As measured, NiPtF6 (R-3) has a = 4.93, c = 13.68 Å (diffraction). NiPtF₆ (R3̄) was studied in GGA-PBEsol, where its length of lattice vector a equals 4.909 Å and its unit-cell parameter c equals 13.57 Å.